{"formula": "tetragonal MgCdTe2", "sg": "P-4m2", "xc": "r2SCAN+D3(BJ)", "calculated Eg (direct) [eV]": 2.059}
{"formula": "Pb3Se2Te", "sg": "P-3m1", "case": "+1.5% biaxial strain in the (0001) plane, other dimensions held", "xc": "PW91", "calculated Eg (direct) [eV]": 0.613}
{"formula": "orthorhombic In2Ga2AlN5", "sg": "C222_1", "case": "+1% strain applied along the [010] axis", "xc": "revPBE+D3(BJ)", "calculated Eg (direct) [eV]": 0.690}
{"formula": "epsilon-FeSi", "sg": "P2_13", "case": "under 8 GPa", "xc": "GW (G0W0@PBE)", "remark": "doubtful: the step to a band edge, which was taken from another method's bands, may not hold here", "calculated Eg (direct) [eV]": 0.192, "measured": "FeSi (cubic FeSi (B20), P213) at ambient pressure: smallest direct gap = 0.07 eV (single crystal, 7 K, spectroscopic ellipsometry)"}
{"formula": "tetragonal InPS4", "sg": "I-4", "case": "under 3 GPa", "xc": "GGA-PBE", "calculated Eg (direct) [eV]": 2.442, "measured": "InPS4 (I-4) at ambient pressure: band gap = 3.44 eV"}
{"formula": "hexagonal GeO2", "xc": "PW91", "calculated Eg (direct) [eV]": 3.314, "measured": "band gap = 6.6 eV (hexagonal, quartz type)"}
{"formula": "CdHgSSe", "sg": "R3m", "case": "-4.5% biaxial strain in the (0001) plane, other dimensions held", "xc": "r²SCAN", "calculated Eg (direct) [eV]": 0.313}
{"formula": "trigonal HfZrGeO6", "sg": "P3m1", "xc": "RPBE", "calculated Eg (direct) [eV]": 2.413}
{"formula": "AlAs", "case": "-1% (111) biaxial strain", "xc": "WC", "calculated Eg (direct) [eV]": 1.724, "measured": "unstrained AlAs (F-43m): smallest direct gap = 3.02 eV (300 K)"}
{"formula": "trigonal CsKBr2", "sg": "P-3m1", "case": "-0.75% (0001) biaxial strain", "xc": "GW (G0W0@PBE)", "calculated Eg (direct) [eV]": 6.634}
{"formula": "InAl2F9", "sg": "P4/mmm", "case": "at 6 GPa", "xc": "mBJ", "calculated Eg (direct) [eV]": 9.569}
{"formula": "orthorhombic YAgSTe", "sg": "Pmm2", "xc": "GW (G0W0@PBE)", "calculated Eg (direct) [eV]": 1.315}